Simulation summary

monoclinic Ga2Cs2As2O (C2/m) by PBE0 => bulk modulus 29 GPa
BaYPd2P2 (P-3m1) by PBEsol => elastic constant C33 132.4 GPa, elastic constant C44 37.39 GPa, Drude plasma energy (mean over directions) 3.663 eV, Drude plasma energy (in the basal plane) 4.465 eV, Drude plasma energy (along c) 0.617 eV, resistivity times mean free path, ρλ (mean over directions) 25.57 10⁻¹⁶ Ω m²
zinc-blende CdSe, under uniaxial strain of -1.5% in the [111] direction by MN15 => calculated smallest direct gap 2.436 eV [observed: unstrained CdSe (zincblende, F-43m): band gap 1.7 eV (300 K)]
RbNa2AgS2 (Pnnm) by SevenNet-l3i5 (machine-learned potential) (remark: doubtful: it relaxed to a cell whose proportions differ from the given one's by over 8%) => shear modulus (Hill average) 5.37 GPa, Young's modulus (Hill average) 14.45 GPa, highest zone-centre vibration of the computed cell 348.2 cm⁻¹, Poisson's ratio (Hill average) 0.345, longitudinal speed of sound in a polycrystal 2.800 km/s, transverse speed of sound in a polycrystal 1.363 km/s
orthorhombic PtTe5 (Cmmm) by HSE06 => calculated band gap 0.00 eV
triclinic Ta2BiInO8 (P-1), under biaxial strain of +1.6% in the (001) plane, other dimensions fixed by HSE06 => calculated smallest direct gap 4.440 eV, energy relative to the unstrained cell 6.538 meV/atom, mean in-plane stress, positive in tension 4.877 GPa
tetragonal SnZn2SiAs4 (I-42m) by HISS => volume 23.0 Å³/atom
monoclinic WTiVSi6 (P2) by PBEsol => formation energy -0.57 eV/atom
ScSbS2 (C2/c) by LDA => calculated band gap 0.00 eV
trigonal Al2Mg2Se3Te2 (P-3m1) by LDA => calculated smallest direct gap 2.033 eV
trigonal GaSiCN (P3m1), with the lattice vectors of AlSiCN by TM => calculated band gap 3.22 eV
BiTeI (C2/m) by rVV10 (remark: without LO-TO splitting) => highest zone-center phonon 139 cm-1 [observed: BiTeI (trigonal layered ambient-pressure phase, P3m1): highest zone-centre phonon 150 cm⁻¹ (single crystal, polarised Raman spectroscopy)]
hexagonal Sr3BPO3 (P63/mmc), with the lattice vectors of Ba3BPO3 by HSE06 => calculated smallest direct gap 2.288 eV
monoclinic AlGaSc2N4 (C2/m), at 2 GPa by PBEsol => volume 9.9 Å³/atom
monoclinic CdZn3Be2Se2Te4 (C2), under uniaxial strain of +2% in the [100] direction by PBEsol => lowest optical phonon at the zone centre (negative if imaginary) 44.19 cm⁻¹
tetragonal SrLiNaSiO4 (I-4), ε_biax = -1% in the (001) plane by r2SCAN+D4 => volume 11.7 Å³/atom
rhombohedral AlIn2Sc2N5 (R-3m) by optB88-vdW => formation energy -1.24 eV/atom
In3AlPAs3 (R3m) by r²SCAN => formation energy -0.43 eV/atom
monoclinic Sn2Au2LaSr (C2/m) by PBEsol => lattice constant a 8.238 Å, lattice constant b 4.769 Å, lattice constant c 7.965 Å, density 9.106 g/cm³, mean distance to the nearest neighbour 2.957 Å, mean distance from Sr to its 14 nearest neighbours 3.555 Å
monoclinic Ga3InSbAs3 (Pm) by PBEsol => shear modulus (Hill average) 33.20 GPa, Young's modulus (Hill average) 84.08 GPa, highest zone-centre vibration of the computed cell 254.1 cm⁻¹, energy of mixing from InGa3Sb4 and InGa3As4 in the Pm structure 4.184 meV/atom, Poisson's ratio (Hill average) 0.267, Vickers hardness (empirical estimate) 5.013 GPa
tetragonal CuLaCa2 (P4mm) by r²SCAN => resistivity from phonons at 300 K (in the basal plane) 127.8 μΩ cm, resistivity from phonons at 300 K (along c) 113.4 μΩ cm, electron-phonon coupling constant λ 0.860, electrons' mean free path at 300 K 1.672 nm
Zr4Al3 (P6/mmm) by HSE06 => formation energy -0.53 eV/atom
trigonal GaSnAgF6 (P312) by PBEsol => lowest optical phonon at the zone centre (negative if imaginary) -33.09 cm⁻¹, mean electronic relative permittivity 3.158, long-wavelength refractive index (mean over directions) 1.777, birefringence (extraordinary less ordinary index) -0.019
hexagonal MgLi (P-6m2) by AM05 => formation energy -0.02 eV/atom
ZnSe (Fm-3m), +2% biaxial strain in the (001) plane by HSE06 => calculated band gap 0.00 eV [observed: ZnSe (F-43m): band gap 2.7 eV (p-type)]
triclinic In3Zr4Hf2Mg3 (P-1) by PBEsol => density of states within about 0.4 eV of the Fermi level 0.816 states/eV per atom, highest zone-centre vibration of the computed cell 274.8 cm⁻¹, energy of mixing from MgZr2In and MgHf2In in the P4/mmm structure -2.027 meV/atom
CdZn2In2O6 (R3m), -1.5% biaxial strain in the (11-20) plane by r2SCAN+D3(BJ)-ATM => volume 13.2 Å³/atom
InAl3N2Sb2 (Cm) by r²SCAN => lowest optical phonon at the zone centre (negative if imaginary) 36.23 cm⁻¹
AuAg (Pmmn) by PET-OMAD-S (machine-learned potential) (remark: without LO-TO splitting) => highest zone-center phonon 162 cm-1
NbCoGa2 (P4/mmm), -1% uniaxial strain along [100] by r²SCAN (remark: without LO-TO splitting) => highest zone-center phonon 255 cm-1
orthorhombic Rh2Nb (Cmmm) by PET-OMat-S (machine-learned potential) (remark: without LO-TO splitting) => highest zone-center phonon 231 cm-1
orthorhombic Bi2Ca4SrO2 (Pmm2) by HSE06 => volume 25.2 Å³/atom